Computed values

FeNi2Ge (space group P4/mmm), -1% biaxial strain in the (001) plane | LDA (VWN) (remark: not the ground state) | total magnetic moment per atom 0.56 μB per atom
Ti$_3$Mn$_3$InP (space group Amm2) | PBEsol | total magnetic moment per atom 0.12 μB per atom
VO$_2$ (space group Imma) | PBE | total magnetic moment per atom 0.33 μB per atom
MoReTe$_4$ (space group P-6m2) | r2SCAN+rVV10 (remark: doubtful: the cell isn't fully relaxed) | total magnetic moment per atom 0.13 μB per atom
Mn$_3$Ga (space group Pm), (001) biaxial strain, ε = -0.75% | PBE | total magnetic moment per atom 0.00 μB per atom [measured: unstrained Mn3Ga (tetragonal D0_22, I4/mmm): saturation moment per atom 0.25 μB (approximate value)]
Mn$_2$CoPd (space group P4/mmm), uniaxial strain ε = +2% along [001] | LDA | total magnetic moment per atom 2.17 μB per atom
TiMoS2Te2 (space group P-6m2), -1.5% biaxial strain in the (0001) plane | PBE+D3(BJ) | total magnetic moment per atom 0.04 μB per atom
FePtPdNi (space group Pmmm), (100) biaxial strain, ε = +1.2% | PBEsol | total magnetic moment per atom 1.16 μB per atom
CoTiF$_6$ (space group Fm-3m), (001) biaxial strain, ε = -1.5% | r2SCAN (remark: not the ground state) | total magnetic moment per atom 0.38 μB per atom
SbVSe$_4$ (space group P-6m2), [11-20] axis strained by +1%, remaining dimensions unchanged | LDA | total magnetic moment per atom 0.14 μB per atom
L12 MnPt3 (space group Pm-3m) | optB88-vdW | total magnetic moment per atom 1.06 μB per atom [measured: net moment 1.01 μB/atom (give or take 0.08, on a bulk sample)]
half-Heusler MnAuSb, lattice parameters set to MnPtSb values | PBEsol | total magnetic moment per atom 1.50 μB per atom
Cr2AlNbSe6 (space group R3, #146) | LAK | total magnetic moment per atom 0.40 μB per atom
RbNiCl$_3$ (space group P6$_3$/mmc), (0001) biaxial strain, ε = -0.75% | PBE | total magnetic moment per atom 0.40 μB per atom
Co$_6$Cu (space group P-3m1) | PBEsol | total magnetic moment per atom 1.34 μB per atom
γ′-Ni$_3$Al, [001] axis strained by +2.4%, remaining dimensions unchanged | PBEsol | total magnetic moment per atom 0.17 μB per atom [measured: unstrained Ni3Al (L12, Pm-3m): saturation moment per atom 0.0575 μB]